HgBe₃S₄ (P4̄3m, #215) by DFT-LDA => computed VBM–CBM gap 2.19 eV
Pt₃Mg₅ (Cmmm, #65) by hybrid DFT (HSE06) (remark: doubtful: it relaxed to a cell whose proportions differ from the given one's by over 8%) => computed VBM–CBM gap 0.00 eV
Cd3Cu (Pmm2), on the lattice of Ag3Cu by hybrid DFT (HSE06) => computed VBM–CBM gap 0.00 eV
NaNO₃ (R32, #155) by DSH => computed VBM–CBM gap 8.75 eV
cubic V₃Si, -1% strain applied along the [110] axis by hybrid DFT (HSE06) => computed VBM–CBM gap 0.00 eV [expt.: unstrained V3Si (Pm-3n): band gap = 0 eV (a metal, no gap)]
PtMoTi₄ (P4/mmm, #123) by DFT (r2SCAN) => computed VBM–CBM gap 0.00 eV
Ca2CdO3 (Immm) by evGW0@PBEsol => computed VBM–CBM gap 3.54 eV
ZrZnF₆ (R3̄, #148), +1.6% strain along [0001], no Poisson relaxation by ωB97X => computed VBM–CBM gap 13.60 eV
SnSe₂ (Fd3̄m, #227) by DD-r2SCANH => computed VBM–CBM gap 1.33 eV [expt.: SnSe2 (P-3m1): band gap = 1.2 eV (300 K, optical absorption)]
L12 Pt3In (Pm-3m), +0.75% uniaxial strain along [111] by rev-vdW-DF2 => computed VBM–CBM gap 0.00 eV [expt.: unstrained Pt3In (Cu3Au type, Pm-3m): band gap = 0 eV (a metal, no gap)]
AlIn₂N₃ (P3̄m1, #164), under biaxial strain of +2.4% in the (0001) plane, other dimensions fixed by GLLB-SC => computed VBM–CBM gap 1.56 eV
ZnTi₂N (R3̄m, #166) by HSE12s => computed VBM–CBM gap 0.00 eV
Ti₂Si₃C₅ (P3m1, #156) by evGW0@r2SCAN => computed VBM–CBM gap 1.42 eV
CN (Pnnm, #58), +1% strain along [010], no Poisson relaxation by DFT (PBEsol) => computed VBM–CBM gap 3.73 eV
Ti₃S₅O (P31m, #157) by HSE06+D3(BJ) => computed VBM–CBM gap 1.10 eV
Zn₄STe₃ (P3m1, #156) by LDA (VWN) => computed VBM–CBM gap 0.28 eV
GaCuNiSr (R3m, #160) by DFT (r2SCAN) => computed VBM–CBM gap 0.00 eV
PdTi₅ (Cmmm, #65), +3% strain along [100], no Poisson relaxation by DFT (PBEsol) => computed VBM–CBM gap 0.00 eV
K3In2GaO6 (C2/m) by DFT-LDA => computed VBM–CBM gap 2.34 eV
VPd2Ag (P4/mmm) by PBEsol+DMFT => computed VBM–CBM gap 0.00 eV
AgIBr₆ (Fm3̄m, #225) by hybrid DFT (HSE06) => computed VBM–CBM gap 0.00 eV
RuNi₂Co (I4/mmm, #139) by DFT (r2SCAN) => computed VBM–CBM gap 0.00 eV
RbLi2P (R-3m) by WC => computed VBM–CBM gap 0.52 eV
wurtzite InSb by hybrid DFT (HSE06) => computed VBM–CBM gap 0.27 eV [expt.: InSb (ZnS type, F-43m): band gap = 0.17 eV (298 K)]
Ba₄O₃ (P4̄3m, #215), +1.2% equibiaxial strain in (111) by DFT (PBEsol) (remark: doubtful: the gap is so narrow that the bands may be crossed or inverted) => computed VBM–CBM gap 0.11 eV
wurtzite BAs (P63mc), -3% uniaxial strain along [0001] by mTASK => computed VBM–CBM gap 1.39 eV [expt.: unstrained BAs (cubic (zinc blende), F-43m): band gap = 1.82 eV (single crystal, 300 K, UV-visible absorption)]
ZnS (P6₃mc, #186), under 10 GPa by hybrid DFT (HSE06) => computed VBM–CBM gap 3.81 eV [expt.: ZnS (phase not stated) at ambient pressure: band gap = 3.8 eV (direct)]
Na2MgZrTe4 (P2/m) by DFT (r2SCAN) => computed VBM–CBM gap 0.42 eV
Pb₂CdSe₃ (P3̄m1, #164) by HISS+SOC => computed VBM–CBM gap 0.76 eV
CuNb (P4/mmm, #123) by HISS => computed VBM–CBM gap 0.00 eV
KB₂NbO₆ (R3̄, #148) by DD-r2SCANH => computed VBM–CBM gap 5.83 eV
tetragonal ZrO₂, under 5 GPa by GLLB-SC => computed VBM–CBM gap 7.22 eV [expt.: ZrO2 (tetragonal, P42/nmc) at ambient pressure: band gap = 5.8 eV]